Simulation summary

At the DFT (LDA) level, B2NP (No. 187) (remark: without LO-TO splitting) shows a highest phonon wavenumber at q = 0 (without LO–TO splitting) of 1371 cm^-1.

At the MACE-MPA-0 (machine-learned potential) level, Be5CoO6 (No. 8) (remark: not the ground state) shows a modulus of rigidity (Hill average) of 83.74 GPa and a polycrystalline Young's modulus (Hill) of 214.9 GPa.

According to DFT-PBEsol, Fe2Co3Pd3 (No. 99) has a crystal density of 10.21 g/cm³, an average distance from each atom to its closest neighbor of 2.505 Å, an a of 3.711 Å, a unit cell dimension c of 7.176 Å and an avg. NN distance at the Pd site (12 neighbors) of 2.654 Å.

At the DFT-PBEsol level, LiAgTa2O6 (No. 146) (-0.5% (0001) biaxial strain) shows an atomic volume of 11.4 Å³/atom.

At the PBE0 level, ScGaAl2N4 (No. 156) shows a calculated smallest direct gap of 5.022 eV.

At the DFT-PBEsol level, TiO2(B) (C2/m) (+3.6% uniaxial strain along [010]) shows a direction-averaged hole mass m_h (harmonic mean) of 3.325 mₑ. Experiment gives unstrained TiO2 (anatase, I41/amd) a hole mass of 0.8 m_e.

At the DFT-PBE level, Mn5SiC2 (I4/mcm) shows an a of 5.580 Å and a unit cell dimension c of 9.648 Å.

According to PET-OMat-S (machine-learned potential), CoPtNi (I4mm) has a modulus of rigidity (Hill average) of 97.08 GPa, a polycrystalline Young's modulus (Hill) of 249.1 GPa, an elastic stiffness coefficient c11 of 359.8 GPa, an elastic stiffness coefficient c12 of 88.90 GPa, an elastic stiffness coefficient c13 of 145.3 GPa and an elastic stiffness coefficient c33 of 249.9 GPa.

At the DFT-PBE level, BaSr2Sn3O9 (No. 164) (remark: doubtful: the gap is so narrow that the bands may be inverted) shows a direction-averaged hole mass m_h (harmonic mean) of 1.049 mₑ.

According to DFT-HSE06, Rb2Hf2O5 (No. 123) has a calculated bandgap of 3.35 eV.

At the HSE06@PBE level, Ge2SiN4 (No. 6) shows a calculated bandgap of 4.48 eV.

According to RPBE+U, SrTiO3 (strontium titanate) (No. 99) has an atomic volume of 12.7 Å³/atom. Experimentally, SrTiO3 (Pm-3m) has a volume of 11.91 Å³/atom (diffraction).

According to DFT-PBEsol, Ba2FeNbO6 (I4/mmm) has a crystal density of 6.580 g/cm³ and an average distance from each atom to its closest neighbor of 2.168 Å.

According to DFT (LDA), SnGeTe2 (R-3m) (+0.8% biaxial strain in the (0001) plane) (remark: doubtful: the gap is so narrow that the bands may be crossed or inverted) has a calculated bandgap of 0.12 eV.

According to DFT-PBEsol, a sheet of CaHgCl4 (remark: doubtful) has a lowest ω_opt(Γ) (< 0 if imaginary) of 24.74 cm^-1.

According to DFT-r2SCAN, PdNi3Si8 (No. 65) (remark: doubtful: it includes the strain energy of another functional's geometry) has a formation energy per atom of -0.28 eV atom⁻¹.